Simulation summary

PBE predicts that monoclinic B2C2Y in C2/m has a DOS within ~0.4 eV of EF of 0.172 states/eV per atom.
LDA predicts that a (010) surface slab of Al2Ti (about 12 Å thick) has a workfunction of 4.46 eV.
GW (G0W0@PBEsol) gives rhombohedral AlGaInO6Sc in R3 a computed Eg of 4.87 eV.
PBEsol predicts that Zn substituting for Pt in PtAu4 in R-3m (1 in 7) has a DOS within ~0.4 eV of EF of 0.335 states/eV per atom.
LDA predicts that a sheet of LiBiCl4 in C2/m (2 layers) has an IP of 7.45 eV.
Experimentally, AsCuSiZr (P4/nmm) has a = 3.674, c = 9.571 Å (AsCuSiZr type). r2SCAN predicts that tetragonal AsCuSiZr in P4/nmm has a cell parameter a of 3.651 Å and a c-axis length of 9.715 Å.
r2SCAN gives CuPt-ordered AsIn2Sb (remark: doubtful) a DOS within ~0.2 eV of EF of 0.016 states/eV per atom.
PBE predicts that orthorhombic AsPTa2 in Imm2 has a DOS within ~0.2 eV of EF of 0.137 states/eV per atom, a shear modulus (VRH average) of 107.9 GPa and a Young's modulus E in the Hill approximation of 272.1 GPa.
PBE+D3(BJ) gives a Sn_{As} center in trigonal AlAsGa2P2 in P3m1 (1 in 4) (remark: doubtful: the moment doesn't fit the electron count, so bands are partly filled on this k-mesh) a cell spin magnetic moment of 0.555 Bohr magnetons and a highest spin moment of any atom of 0.093 Bohr magnetons.
MS2 predicts that orthorhombic OsSb2(100) surface in Pnnm (11.9 Å film) has a workfunction of 4.67 eV.
PBE+D3(BJ) gives a neutral Nb_{i} center in hexagonal NbS2TaTe2 in P-6m2 (24-atom cell, from the pure elements) a defect formation energy of -0.72 eV.
PW91 gives monoclinic Ga3In2N6Sc in Cm a CBM effective mass of 0.14 m_e.
Measurements on IrSn (P63/mmc) find a volume of 19.05 Å³/atom (diffraction). PBE predicts that NiAs-type IrSn in P63/mmc has a mean atomic volume of 19.8 Å^3/atom.
PBE predicts that trigonal ILiNiO6 in P312 has a mean atomic volume of 11.5 Å^3/atom.
PBE predicts that boron-site zinc (next to 3 As and 1 Sb) in GaB$_2$AsSb$_2$ in P3m1, #156 (1 of 8 replaced) has a substitution energy E_sub of -1.95 eV.
r2SCAN gives a (11-20) surface slab of STi (about 8 Å thick, with Se for the outermost S) a DOS within ~0.2 eV of EF of 0.339 states/eV per atom, a spin polarization around the Fermi energy of 40.41 % and a highest spin moment of any atom of 1.184 Bohr magnetons.